Computed values

DFT-PBE gives TaMo7 in P2/m an average volume per atom of 16.0 A^3/atom.

DFT-PBE gives CoAg in Pm-3m a heat of formation of 0.55 eV atom⁻¹.

DFT-PBEsol predicts that ordered Hf0.5Ti0.5N in P4/mmm (under biaxial strain of -1% in the (001) plane) has a strain perpendicular to the (001) plane of 0.445 %.

PBEsol+D3 predicts that Sn2CGe in Pmn21 (remark: doubtful: it includes the strain energy of another functional's geometry) has a heat of formation of 0.53 eV atom⁻¹.

DFT-PBE predicts that SmNiB4 in I4/mmm has a lattice constant a of 7.615 angstrom and a cell parameter along the c axis of 8.586 angstrom. In experiments on it, a = 7.627, c = 8.601 Å (298 K).

DFT-PBEsol gives Mg6SeTe5 in P3m1 (remark: doubtful) a cell parameter along the c axis of 22.03 angstrom.

DFT-PBEsol predicts that PbZrO2Se in P4/mmm has an average volume per atom of 18.6 A^3/atom.

DFT-PBEsol gives GeSiO4 in P63 an average volume per atom of 16.6 A^3/atom.

DFT-PBEsol gives SrAg4AsSb in R3m (uniaxial [0001] strain of -0.8%) an electronic DOS in a window of about ±0.2 eV centered on the Fermi energy of 0.149 states/eV per atom, an energy relative to the unstrained structure of 0.326 meV per atom and a tension-positive uniaxial stress of -0.598 GPa.

DFT-r2SCAN gives Pb3Nb2O8 in C2 (remark: doubtful: it includes the strain energy of another functional's geometry) a heat of formation of -2.18 eV atom⁻¹.

MACE-MPA-0 (machine-learned potential) predicts that inverse perovskite La3InN (under biaxial strain of -3% in the (001) plane) has a lowest optical phonon frequency at Γ (imaginary shown as negative) of 33.97 cm⁻¹.

rev-vdW-DF2 gives TlI-type tin monosulfide (uniaxial [001] strain of +0.8%) a distance from S to its farthest first-shell neighbor of 2.913 angstrom and an avg. transverse strain ε_T of -0.237 %.

DFT-r2SCAN predicts that L12 FePd3 in Pm-3m (under biaxial strain of +1.6% in the (110) plane) has a net magnetization of 1.10 μB per atom. In experiments on unstrained FePd3 (Cu3Au type, Pm-3m), the saturation moment per atom is 1.1 μB (atomically ordered, low temperature).

DFT-r2SCAN predicts that Mo2CoNiSi2 in R-3m (remark: doubtful: it includes the strain energy of another functional's geometry) has a heat of formation of 0.13 eV atom⁻¹.

SevenNet-l3i5 (machine-learned potential) gives anti-K2NiF4-type Ba4Sb2O an average volume per atom of 37.5 A^3/atom. Experiment gives Ba4Sb2O (I4/mmm) a volume of 33.55 Å³/atom (diffraction).

DFT-PBEsol predicts that CaCoNiAs2 in I-4m2 (under biaxial strain of +2% in the (110) plane) has a net magnetization of 0.17 μB per atom.

SevenNet-l3i5 (machine-learned potential) predicts that ordered Si0.5Sn0.5 in Fm-3m has an average volume per atom of 22.7 A^3/atom.

DFT-PBEsol gives Li2MnF6 in P42/mnm a net magnetization of 0.33 μB per atom.

DFT-PBE gives Re2MoO9 in P4/mmm (under biaxial strain of +1.2% in the (001) plane) a strain perpendicular to the (001) plane of -0.191 %.

DFT-r2SCAN predicts that TiTaAlC in P-3m1 (ordered P-3m1 structure with 17% unlike-atom pairs) has an electronic DOS in a window of about ±0.4 eV centered on the Fermi energy of 0.323 states/eV per atom.

DFT (LDA) gives α-silicon nitride (under biaxial strain of +2% in the (0001) plane) an energy relative to the unstrained structure of 12.38 meV per atom and an average in-plane stress (tensile positive) of 9.342 GPa.

DFT-PBEsol predicts that Cs2CuBiF6 in Fm-3m has a computed direct band gap of 1.541 eV.

DFT-PBEsol gives ordered Cd0.5Zn0.5O in P3m1 an average volume per atom of 14.0 A^3/atom.

optB88-vdW predicts that L12 MnNi3 has a net magnetization of 1.15 μB per atom. Experimentally, it has a saturation moment per atom of 1.02 μB (Cu3Au type (L1_2)).

HSE06@PBE predicts that PbSrHf2O6 in Pmm2 has a computed band gap of 4.72 eV.

DFT-PBE predicts that umangite (Cu3Se2) has an electronic DOS in a window of about ±0.2 eV centered on the Fermi energy of 0.841 states/eV per atom.

DFT-PBE gives BaCuCoAs2 in F222 an average volume per atom of 20.9 A^3/atom.

RPBE predicts that Ti2N2O in Cmc21 has a computed direct band gap of 2.088 eV.

PBEsol+D3 gives In2GaAlSe6 in P-6m2 (remark: doubtful) a G_H of 19.63 GPa, a VRH Young's modulus of 53.67 GPa, a stiffness matrix element C11 of 88.95 GPa, a stiffness matrix element C12 of 73.46 GPa, a stiffness matrix element C13 of 37.55 GPa and a stiffness matrix element C33 of 132.1 GPa.

DFT-PBE predicts that Zn2CdTe3 in Cmc21 has a computed band gap of 0.90 eV.

DFT-r2SCAN predicts that ordered K0.5Li0.5S in P3m1 has a harmonic average of the effective mass of holes over crystal directions of 1.234 m0.

DFT-PBE predicts that Hg2ZnTe3 in C2 has an average volume per atom of 31.8 A^3/atom.